r²SCAN predicts that monoclinic Li5TaO5 in C2/m (remark: doubtful) has a mean electron effective mass of 0.95 electron masses.
GGA-PBE predicts that monoclinic MgSbF5 in P21/c ((010) plane strained biaxially by -0.8%) has a hole mass (harmonic mean over directions) of 3.506 m_e, an energy relative to the unstrained cell of 0.706 meV/atom and a mean in-plane stress, positive in tension of -0.537 GPa.
RPBE gives rhombohedral CdSnPSb in R3m a formation energy of 0.09 eV per atom.
GGA-PBEsol predicts that hexagonal YRu3Si2 in P6/mmm ((10-10) plane strained biaxially by -1.5%) has a lattice constant c of 3.568 Å, a density of 8.015 g/cm³, a mean distance to the nearest neighbour of 2.509 Å, a shortest distance from Si to its first shell of neighbours of 2.381 Å, a longest distance from Si to its first shell of neighbours of 2.393 Å and a strain normal to the (10-10) plane of 1.523 %.
GGA-PBE predicts that SnS in F-43m (remark: doubtful: it includes the strain energy of another functional's geometry) has an energy relative to the Pnma structure of 286.4 meV/atom.
GGA-PBEsol gives monoclinic HfO2 in P21/c (+2.4% biaxial strain in the (001) plane, other dimensions held) a mean electron effective mass of 1.40 electron masses.
SevenNet-0 (machine-learned potential) gives orthorhombic ZrTiSi4 in Amm2 ((001) plane strained biaxially by -1.2%) an energy relative to the unstrained cell of 3.129 meV/atom and a mean in-plane stress, positive in tension of -2.683 GPa.
HSE06@PBE gives LiGaCl4 in C2/m (-3% uniaxial strain along [010]) a calculated smallest direct gap of 4.561 eV.
rev-vdW-DF2 gives orthorhombic Pb2SiC in Pmm2 (uniaxially strained by -3.6% along [001]) a density of states within about 0.2 eV of the Fermi level of 0.352 states/eV per atom, a mean Fermi velocity of 8.911 10⁵ m/s and a uniaxial stress, positive in tension of -1.588 GPa.
GGA-PBEsol gives rhombohedral V2CoNiSi8 in R3m a calculated band gap of 0.00 eV.
GGA-PBE gives Y6ScGaN8 in P2/m a calculated smallest direct gap of 0.320 eV.
r²SCAN predicts that trigonal Se has a shear modulus (Hill average) of 8.16 GPa, a Young's modulus (Hill average) of 20.77 GPa, an elastic constant C11 of 14.74 GPa, an elastic constant C12 of 5.94 GPa and an elastic constant C13 of 15.08 GPa. Experiment gives it a shear modulus of 6.46 GPa (gray), a Young's modulus of 23.4 GPa (hexagonal, isotropic average of single-crystal elastic constants, ultrasonics), a C11 of 18.6 GPa (trigonal, single crystal, 298 K), a C12 of 7.3 GPa (trigonal, single crystal, 298 K) and a C13 of 20.2 GPa (at room temperature, on a single crystal).
GGA-PBE predicts that tetragonal Cs2ClBr in P4mm ((001) plane strained biaxially by -1.5%) has a lattice constant a of 4.229 Å, a lattice constant c of 25.96 Å, a density of 4.091 g/cm³, a mean distance to the nearest neighbour of 3.676 Å, a shortest distance from Br to its first shell of neighbours of 3.730 Å and a longest distance from Br to its first shell of neighbours of 3.735 Å.
GGA-PBEsol gives rhombohedral LaGaO3 in R-3c (-0.75% biaxial strain in the (0001) plane) a calculated band gap of 3.83 eV. In the lab, unstrained LaGaO3 (Pnma) shows a band gap of 4.4 eV.
HSE06@PBE predicts that trigonal InAlN2 in P3m1 (+2.25% strain along [1-100], no Poisson relaxation) has a calculated band gap of 1.98 eV. In experiments on Al0.5In0.5N (alloy, wurtzite, P63mc), the optical gap is 2.56 eV (film, sputtered on sapphire, degenerate n-type 10^20-10^21 cm-3, Burstein-Moss shifted).
PET-OMAD-S (machine-learned potential) predicts that Sn2Ge3Se2Te3 in Cm (-3% biaxial strain in the (001) plane) has an energy relative to the unstrained cell of 10.16 meV/atom and a mean in-plane stress, positive in tension of -1.390 GPa.
GGA-PBE gives Ti2CrCN2 in P-3m1 a formation energy of -1.04 eV per atom.
GGA-PBEsol gives tetragonal CaLa3In4 in I4mm a formation energy of -0.54 eV per atom.
r²SCAN predicts that trigonal BeZn3S4 in P3m1 ((11-20) plane strained biaxially by +1%) has a lattice constant a of 3.735 Å, a lattice constant c of 12.38 Å, a density of 3.735 g/cm³, a mean distance to the nearest neighbour of 2.255 Å, a shortest distance from Be to its first shell of neighbours of 2.116 Å and a longest distance from Be to its first shell of neighbours of 2.262 Å.
GGA-PBE gives rhombohedral Ag2CdMnCl6 in R3 (remark: doubtful: it includes the strain energy of another functional's geometry) a formation energy of -0.83 eV per atom.
SevenNet-l3i5 (machine-learned potential) gives rhombohedral GaAlAsSb in R3m an elastic constant C44 of 21.65 GPa.
MACE-MPA-0 (machine-learned potential) predicts that CoAg in P2/m has a volume of 14.6 Å³ per atom.
HSE06+D3(BJ) gives theta-Al2O3 (sheared by +3.38% between the [001] and [010] axes) a calculated band gap of 6.28 eV. Experiment gives unstrained Al2O3 (θ, C2/m) a band gap of 7.4 eV.
LDA predicts that rhombohedral Au4C2Ge in R3m has a density of states within about 0.2 eV of the Fermi level of 0.404 states/eV per atom.